Computed values

| Compound | Space group | Case | Theory | Remark | Result | lab value |
|---|---|---|---|---|---|---|
| LaSrO4 | Cm | - | HSE06 | - | atomic volume 16.7 Å^3/atom | - |
| lead hafnate (PbHfO3) | R-3 | - | PBEsol | - | atomic volume 16.5 Å^3/atom | PbHfO3 (Pbam): volume 13.97 Å³/atom (diffraction) |
| CrB-type YGe | Cmcm | - | HSE06 | - | computed VBM–CBM gap 0.00 eV | band gap 0 eV (metallic, no gap) |
| MoNAs | C2/m | - | PET-MAD-S 1.6 (machine-learned potential) | - | G_VRH 62.73 GPa; VRH Young's modulus 155.8 GPa; Poisson's ratio (Hill) 0.242; longitudinal wave speed c_L in a polycrystal 5.054 km s⁻¹; polycrystalline shear wave velocity 2.949 km s⁻¹; Debye temperature Θ_D from the average sound velocity 402.3 K | - |
| B1 strontium oxide | - | at p = 8 GPa | GW (G0W0 from LDA) | - | computed lowest direct band-gap energy E_dir 5.377 eV | SrO (NaCl structure, Fm-3m) at ambient pressure: smallest direct gap 5.79 eV (2 K, at X) |
| RhMo2Ta3 | P4/mmm | - | r2SCAN+SOC | - | atomic volume 16.4 Å^3/atom | - |
| Mg2CaSb2 | P-3m1 | - | MVS | - | computed VBM–CBM gap 1.58 eV | - |
| Hg2Mg2S3Se | P3m1 | - | PET-OMat-S (machine-learned potential) | - | formation energy from the elements -0.75 eV/atom | - |
| ZnHg3CdTe5 | R3m | - | r2SCAN | - | unit-cell edge length a 4.582 angstrom; length of lattice vector c 56.19 angstrom; density 6.913 g/cm^3; average distance from each atom to its closest neighbor 2.783 angstrom | - |
| GaMg2PN4 | Pmn21 | - | r2SCAN+D3(BJ) | - | atomic volume 10.9 Å^3/atom | - |
| PbSc | Cmcm | - | PBEsol | without LO-TO splitting | top zone-centre optical mode 205 cm⁻¹ | - |
| Sc2InYN4 | P2/m | - | r2SCAN | - | average electron effective mass 0.33 m_0 | - |
| AlSrN | P4/nmm | - | WC | - | density of electronic states g(E) within roughly 0.2 eV on either side of the Fermi level 0.191 states/eV per atom | - |
| MgGeS3 | R-3 | - | r2SCAN | - | formation energy from the elements -0.77 eV/atom | - |
| IrAuO2 | P63/mmc | same cell size and shape as AuAlO2 | r2SCAN | - | computed lowest direct band-gap energy E_dir 1.438 eV | - |
| Ga2Au2S3Se | C2 | - | PET-OMAD-S (machine-learned potential) | - | formation energy from the elements -0.36 eV/atom | - |